Calculated properties

When cadmium nitride (Cd3N2) (space group P63/mmc) is calculated with DFT-PBEsol (remark: without LO-TO splitting), the highest-frequency Γ mode without LO–TO splitting is 452 cm^-1.
We ran DFT-HSE06 on cesium sodium mercury selenide (CsNaHgSe2) (space group I-4m2) (remark: without LO-TO splitting) and found that its highest-frequency Γ mode without LO–TO splitting is 229 cm^-1.
We ran DFT-PBEsol on the Rh-Cu-Zn compound RhCu2Zn3 (space group P4/mmm) (remark: without LO-TO splitting) and found that its highest-frequency Γ mode without LO–TO splitting is 228 cm^-1.
When ordered NbAs0.5P0.5 (space group R3m) is calculated with MACE-MPA-0 (machine-learned potential) (remark: without LO-TO splitting), the highest-frequency Γ mode without LO–TO splitting is 324 cm^-1.
When the Pt-Cu-Al compound Pt2CuAl (space group I4/mmm) is calculated with GAM (remark: without LO-TO splitting), the highest-frequency Γ mode without LO–TO splitting is 309 cm^-1.
When CaScCu2Ge2 (space group P-3m1) is calculated with DFT (LDA) (remark: without LO-TO splitting), the highest-frequency Γ mode without LO–TO splitting is 257 cm^-1.
We ran DFT-r2SCAN on lead tin telluride (Pb3SnTe4) (space group C2/m) (remark: without LO-TO splitting) and found that its highest-frequency Γ mode without LO–TO splitting is 107 cm^-1. As measured, Sn0.25Pb0.75Te (alloy, Fm-3m) has a highest zone-centre phonon of 35.7 cm⁻¹ (film, 300 K, infrared reflectivity).
When Ra3SrS4 (space group Cmmm) is calculated with DFT-PBEsol (remark: without LO-TO splitting), the highest-frequency Γ mode without LO–TO splitting is 235 cm^-1.
We ran DFT-PBEsol on HfTaPd10 (space group C2/m) (remark: without LO-TO splitting) and found that its highest-frequency Γ mode without LO–TO splitting is 225 cm^-1.
We ran HISS on ilmenite-type ZnSnO3 (+2.4% strain applied along the [0001] axis) (remark: without LO-TO splitting) and found that its highest-frequency Γ mode without LO–TO splitting is 673 cm^-1.
We ran DFT-HSE06 on Ba2N2Br (space group C2/c) (remark: without LO-TO splitting) and found that its highest-frequency Γ mode without LO–TO splitting is 1335 cm^-1.
When Pb3SeTe2 (space group Immm) (cell parameters taken from Ba3SeTe2) is calculated with DFT-HSE06 (remark: without LO-TO splitting), the highest-frequency Γ mode without LO–TO splitting is 77 cm^-1.